Computed values

| Formula | Space group | System | experiment | Method | Remark | Theoretical energy band gap [eV] |
|---|---|---|---|---|---|---|
| Al4CS4 | No. 36 | - | - | GGA-PBEsol | - | 2.44 |
| Ge2SSe | No. 26 | - | Ge2SSe (alloy, Pnma): band gap 1.38 eV (polarised absorption and photoreflectance) | PBE0@PBE | - | 1.93 |
| Sr4CaZn | No. 123 | - | - | r2SCAN meta-GGA | - | 0.00 |
| inverse Heusler Fe2CoSi | No. 216 | - | - | HISS | - | 0.00 |
| WMo2S6 | No. 8 | - | - | r2SCAN+D3(BJ) | - | 0.99 |
| LaRhNiSi2 | No. 129 | - | - | HSE12s | - | 0.00 |
| Zr3C | - | (11-20) film, about 8 Å thick | - | DFT-LDA | - | 0.00 |
| PrCd2 | - | (10-10) film, about 9 Å thick, with Pb for the outermost Cd | - | GGA-PBEsol | - | 0.00 |
| Nb5Ga3 | - | (101) film, roughly 11 Å in thickness, outermost Nb sites occupied by W | - | HSE06 hybrid DFT | - | 0.00 |
| FeTi2O5 | Cmcm | (001) surface, 10.0 Å film | - | HISS | - | 3.17 |
| TaNb3C2 | Pmc21 | - | - | AM05 | - | 0.00 |
| Mn2ZrWO8 | No. 65 | - | - | HSEsol | not the ground state | 2.45 |
| MnZn2N3 | No. 36 | - | - | HSE06 hybrid DFT | not the ground state | 0.72 |
| V4Cr5 | No. 139 | (110) surface, 12.2-Å-thick slab | - | HSEsol | - | 0.00 |
| Mn2GaGe | No. 107 | (110) surface, 5.7-Å-thick slab | - | HSE06 hybrid DFT | - | 0.00 |
| Pd2Ni6N | - | (111) film, about 8 Å thick (on the ordered crystal's own axes) | - | HSE06 hybrid DFT | - | 0.00 |